Simulation summary

compound	symmetry	system	theory	heat of formation [eV/atom]	measured
Sn4TeS3	Pm	-	r2SCAN+rVV10	-0.4	-
Ga2SeS	Pnma	-	r2SCAN+D4	-0.7	-
La-Mg-Ni compound LaMg4Ni	Pmma	-	r2SCAN	-0.1	-
WCuGe24Si32P6	P1	-	r2SCAN	0.1	-
Y2GaS (yttrium gallium sulfide)	Cmcm	-	r2SCAN	-1.5	-
froodite (PdBi2)	-	-	r2SCAN	-0.2	-
GdY3Fe4O12 (gadolinium yttrium iron oxide)	Pm	-	HSE06	-2.7	-
MgMnN2 (magnesium manganese nitride)	R-3m	-	r2SCAN+rVV10	-0.9	-
RbNdSe2 (rubidium neodymium selenide)	R-3m	-	r2SCAN+rVV10	-2.0	-
orthorhombic SrZrO3	Pnma	ISPIN = 1	r2SCAN	-3.6	SrZrO3 (orthorhombic perovskite, Pnma): formation enthalpy = -1768 kJ/mol (powder, 298.15 K, emf third-law analysis combined with binary oxide data)
La-Pd-Cu compound La3PdCu3	Imm2	-	r2SCAN	-0.3	-
La3SnN2 (lanthanum tin nitride)	C2/m	-	HSE06	-1.1	-
Zn16Se15S	Cm	-	r2SCANh	-0.9	-
V8Cr	I4/mmm	-	r2SCAN	0.0	-
MgAl2S4	Pnma	-	r2SCAN+rVV10	-1.4	-
CaPr7Nb8O32	C2	-	r2SCAN	-3.3	-
alpha″-Cd3As2	P42/nmc	-	r2SCAN+rVV10	-0.2	Cd3As2 (tetragonal, I41/acd): formation enthalpy = -41.84 kJ/mol (298 K)
Mg2ZnO3 (magnesium zinc oxide)	Cmc21	-	HSE06	-2.3	-
CaRh2B2O	I4/mmm	-	r2SCAN	-1.2	-
Tm2Mo2C3 (thulium molybdenum carbide)	C2/m	-	r2SCAN	-0.5	-
Sr3Lu4O9 (strontium lutetium oxide)	R3	-	r2SCAN+rVV10	-3.6	-
rock-salt HfN	Fm-3m	-	LDA	-2.1	formation enthalpy = -373.6 kJ/mol (298.15 K)
Sr2As2S5	Pca21	-	r2SCAN+rVV10	-1.2	-
In4Se3 (indium selenide)	Pnnm	ISPIN = 1	r2SCAN+rVV10	-0.6	-
Ti6CN	P-31c	-	r2SCAN	-0.8	-
KBiS2 (potassium bismuth sulfide)	R-3m	-	r2SCAN	-0.9	-
TiV5C4 (titanium vanadium carbide)	C2/m	-	r2SCAN	-0.6	-
Ag2HgSiSe2S2	C2	-	r2SCAN	-0.4	-
Pr-Pd-Hg compound Pr4PdHg	F-43m	-	r2SCAN+rVV10	-0.5	-
Mn4FeAl5	P4/m	-	r2SCAN	-0.3	-
Sr2Ge (strontium germanide)	Fm-3m	ISPIN = 1	B3LYP	-0.7	-
skutterudite Sn3Ir2Te3	R-3	-	r2SCAN+rVV10	-0.5	-